First-principles data

With HSE12, we obtain for K2NiF4-type Rb₂ZnF₄ a volume of 17.0 Å³ per atom.

With DFT (PBEsol), we obtain for NiIr₂ in P3̄m1 a volume of 13.0 Å³ per atom.

Calculations on Zr₃ScAg₄ in I4mm with hybrid DFT (HSE06) yield a volume of 20.1 Å³ per atom.

With DFT (r2SCAN), we obtain for CuZnGaSe3 in Cm a volume of 22.2 Å³ per atom.

Calculations on zincblende CdTe with DFT (PBEsol) yield a volume of 34.2 Å³ per atom. Experimentally, it has a volume of 34.01 Å³/atom (diffraction).

Calculations on cuprite Cu₂O with HISS yield a volume of 13.0 Å³ per atom. Measurements on it find a volume of 12.97 Å³/atom (diffraction).

Calculations on orthorhombic TiNiSi in Pnma with DFT (PBEsol) yield a volume of 12.8 Å³ per atom. When it is measured, the volume is 13.19 Å³/atom (diffraction).

Calculations on Mg₄PtAu₃Ga₂ in C2 with DFT (r2SCAN) yield a volume of 18.4 Å³ per atom.